GdNiAl (P-62m) was studied in DFT (PBEsol), where its lattice parameter a equals 6.828 Å and its c lattice constant equals 3.958 Å. Experiment gives it a = 7.013, c = 3.914 Å (polycrystal, powder X-ray diffraction).
Within DFT (PBEsol), TiMnRhCo (F$\bar{4}$3m, #216) is found to have a lattice parameter a of 5.936 Å, a D$_{calc}$ of 8.404 g/cm3, an avg. NN distance r$_{NN}$ of 2.570 Å and a smallest interatomic separation of 2.570 Å.
Within r2SCAN meta-GGA, SiSn (F$\bar{4}$3m, #216) is found to have a lattice parameter a of 6.015 Å.
Within DFT (PBEsol), arsenopyrite-type iridium dinitride is found to have a lattice parameter a of 4.821 Å, a cell length b of 4.874 Å and a c lattice constant of 4.860 Å.
Within r2SCAN meta-GGA, Si substituting for Sn (7-fold site) in Ru3Sn7 (Im-3m) (1 in 28) is found to have a lattice parameter a of 9.371 Å, an average distance from the impurity site to the 7 nearest atoms of 2.758 Å and a lattice volume change on a per-atom basis of -1.076 %.
A Mo-on-Mn substitution (next to 4 Co and 4 Mn) in Mn$_{2}$CoSn (F$\bar{4}$3m, #216) (site fraction 1/16) was studied in DFT (PBEsol) (remark: doubtful: the cells may be in different spin or electronic states, so their differences needn't come from the stated change), where its lattice parameter a equals 5.939 Å, its average distance from the impurity site to the 8 nearest atoms equals 2.592 Å and its lattice volume change on a per-atom basis equals 1.114 %.
Within r2SCAN+D3(BJ), a Cl-on-S substitution in InHS (P$\bar{1}$, #2) (site fraction 1/8) is found to have a lattice parameter a of 3.859 Å, a cell length b of 3.871 Å, a c lattice constant of 10.48 Å, an average distance from the impurity site to the 3 nearest atoms of 2.743 Å and a lattice volume change on a per-atom basis of 1.345 %.
Within DFT (PBEsol), Al$_{5}$NP$_{3}$As (Imm2, #44) is found to have a lattice parameter a of 3.762 Å, a cell length b of 3.767 Å, a c lattice constant of 25.84 Å, a D$_{calc}$ of 2.873 g/cm3, an avg. NN distance r$_{NN}$ of 2.256 Å and a smallest interatomic separation of 2.031 Å.
Mn substituting for Al in beta1-Cu3Al (Fm-3m) (1 in 8) was studied in r2SCAN meta-GGA, where its lattice parameter a equals 5.789 Å, its average distance from the impurity site to the 8 nearest atoms equals 2.541 Å and its lattice volume change on a per-atom basis equals 0.364 %.
Within rVV10, an As-on-Se substitution (site 1 of 3) in selenium monosulfide (SeS) (P1, #1) (site fraction 1/12) is found to have a lattice parameter a of 4.147 Å, a cell length b of 4.166 Å, a c lattice constant of 9.767 Å, an average distance from the impurity site to the 2 nearest atoms of 2.455 Å and a lattice volume change on a per-atom basis of -1.385 %.
beryllium diphosphide (BeP$_{2}$) (C2/c, #15) was studied in r2SCAN meta-GGA, where its lattice parameter a equals 10.04 Å, its cell length b equals 10.04 Å, its c lattice constant equals 7.913 Å and its angle between the a and c axes of the conventional cell equals 108.4 degrees.
Within r2SCAN meta-GGA, AuCuNi$_{3}$Sn$_{2}$ (Cm, #8) is found to have a lattice parameter a of 11.77 Å, a cell length b of 3.944 Å, a c lattice constant of 5.132 Å, a D$_{calc}$ of 10.17 g/cm3, an avg. NN distance r$_{NN}$ of 2.472 Å and an angle between the a and c axes of the conventional cell of 112.5 degrees.
LuCuSi (P6$_{3}$/mmc, #194) was studied in r2SCAN meta-GGA, where its lattice parameter a equals 4.061 Å and its c lattice constant equals 7.291 Å. In the lab, it shows a = 4.13, c = 7.04 Å (diffraction).
A Sb-on-Te substitution (next to 1 Hg and 3 Zn) in HgZnSTe (P2, #3) (site fraction 1/6) was studied in r2SCAN+D3(BJ), where its lattice parameter a equals 7.327 Å, its cell length b equals 4.210 Å, its c lattice constant equals 9.462 Å, its average distance from the impurity site to the 4 nearest atoms equals 2.660 Å and its lattice volume change on a per-atom basis equals -0.019 %.
MnFeSi$_{2}$ (Fm$\bar{3}$m, #225) was studied in r2SCAN meta-GGA, where its lattice parameter a equals 5.488 Å.
Sr$_{2}$ScAu$_{4}$Ga$_{3}$ (P$\bar{4}$m2, #115) was studied in r2SCAN meta-GGA, where its lattice parameter a equals 4.481 Å and its c lattice constant equals 11.01 Å.
Within r2SCAN meta-GGA, Ba5InSi2 (Fmmm) is found to have a lattice parameter a of 12.20 Å, a cell length b of 12.20 Å and a c lattice constant of 17.42 Å.
Within r2SCAN meta-GGA, a Cl-on-Te substitution in Cu$_{3}$NbS$_{2}$Te$_{2}$ (Cmm2, #35) (site fraction 1/8) is found to have a lattice parameter a of 7.921 Å, a cell length b of 8.318 Å, a c lattice constant of 5.703 Å, an average distance from the impurity site to the 4 nearest atoms of 2.823 Å and a lattice volume change on a per-atom basis of 0.021 %.
Sb substituting for Ag in delafossite AgInO2 (R-3m) (1 in 7) was studied in r2SCAN meta-GGA, where its lattice parameter a equals 3.281 Å, its c lattice constant equals 19.20 Å, its average distance from the impurity site to the 2 nearest atoms equals 2.192 Å and its lattice volume change on a per-atom basis equals 1.166 %.
copper antimony disulphide (CuSbS$_{2}$) (C2/c, #15) was studied in DFT (PBEsol), where its lattice parameter a equals 7.651 Å, its cell length b equals 8.128 Å, its c lattice constant equals 6.418 Å, its D$_{calc}$ equals 5.154 g/cm3, its avg. NN distance r$_{NN}$ equals 2.342 Å and its angle between the a and c axes of the conventional cell equals 126.3 degrees. As measured, CuSbS2 (orthorhombic, Pnma) has a density of 4.98 g/cm³.
A Nb-on-Ti substitution in Ti$_{3}$Si (Pm$\bar{3}$n, #223) (site fraction 1/24) was studied in r2SCAN meta-GGA, where its lattice parameter a equals 4.990 Å, its average distance from the impurity site to the 14 nearest atoms equals 2.902 Å and its lattice volume change on a per-atom basis equals 0.290 %.
Within r2SCAN meta-GGA, As substituting for Sb (8-fold site) in RaSrCdSb2 (Cmc21) (1 in 12) is found to have a lattice parameter a of 4.866 Å, a cell length b of 19.15 Å, a c lattice constant of 7.816 Å, an average distance from the impurity site to the 8 nearest atoms of 3.269 Å and a lattice volume change on a per-atom basis of -1.319 %.
Within r2SCAN+rVV10, rock salt cadmium monosulfide is found to have a lattice parameter a of 5.437 Å, a D$_{calc}$ of 5.970 g/cm3, an avg. NN distance r$_{NN}$ of 2.719 Å and an average distance between Cd and its 6 nearest neighbours of 2.719 Å. Experimentally, it has a = 5.464 Å (powder). Experimentally, CdS (P63mc) has a density of 4.82 g/cm³ (300 K).
Within r2SCAN meta-GGA, Nb$_{2}$W$_{2}$Mo (Fmm2, #42) is found to have a lattice parameter a of 3.198 Å, a cell length b of 4.541 Å, a c lattice constant of 22.85 Å, a D$_{calc}$ of 13.00 g/cm3, an avg. NN distance r$_{NN}$ of 2.738 Å and a smallest interatomic separation of 2.709 Å.
A W-on-Mo substitution in double perovskite Ba$_{2}$YMoO$_{6}$ (site fraction 1/4) was studied in r2SCAN meta-GGA, where its lattice parameter a equals 8.396 Å, its average distance from the impurity site to the 6 nearest atoms equals 1.942 Å and its lattice volume change on a per-atom basis equals 0.150 %.
Within DFT (PBEsol), Li3H3N2 (Pm) is found to have a lattice parameter a of 3.672 Å, a cell length b of 3.389 Å and a c lattice constant of 5.130 Å.
Within DFT (PBEsol), an In-on-Zn substitution (site 1 of 2) in MgZn$_{4}$ (C2/m, #12) (site fraction 1/24) is found to have a lattice parameter a of 8.686 Å, a cell length b of 4.084 Å, a c lattice constant of 6.146 Å, an average distance from the impurity site to the 12 nearest atoms of 2.919 Å and a lattice volume change on a per-atom basis of 2.636 %.
InGaAsSb (P222$_{1}$, #17) was studied in r2SCAN meta-GGA, where its lattice parameter a equals 6.113 Å, its cell length b equals 6.156 Å and its c lattice constant equals 6.098 Å.
Al substituting for Mg in MgIn2GeN4 (I-42m) (1 in 5) was studied in r2SCAN meta-GGA, where its lattice parameter a equals 4.795 Å, its c lattice constant equals 9.431 Å, its average distance from the impurity site to the 4 nearest atoms equals 1.945 Å and its lattice volume change on a per-atom basis equals -0.322 %.
Ti$_{7}$Cr$_{6}$ (R$\bar{3}$m, #166) was studied in r2SCAN meta-GGA, where its lattice parameter a equals 4.808 Å, its c lattice constant equals 27.73 Å, its D$_{calc}$ equals 5.808 g/cm3, its avg. NN distance r$_{NN}$ equals 2.522 Å and its smallest interatomic separation equals 2.369 Å.
Within r2SCAN meta-GGA, NbPd$_{3}$Zn$_{2}$ (P4/mmm, #123) is found to have a lattice parameter a of 2.853 Å, a c lattice constant of 10.78 Å, a D$_{calc}$ of 10.27 g/cm3, an avg. NN distance r$_{NN}$ of 2.669 Å and a smallest interatomic separation of 2.633 Å.
Within HSE06 hybrid DFT, CdHg$_{2}$S$_{3}$ (Cc, #9) is found to have a lattice parameter a of 7.238 Å, a cell length b of 12.54 Å, a c lattice constant of 7.243 Å, a D$_{calc}$ of 6.540 g/cm3, an avg. NN distance r$_{NN}$ of 2.554 Å and an angle between the a and c axes of the conventional cell of 109.5 degrees.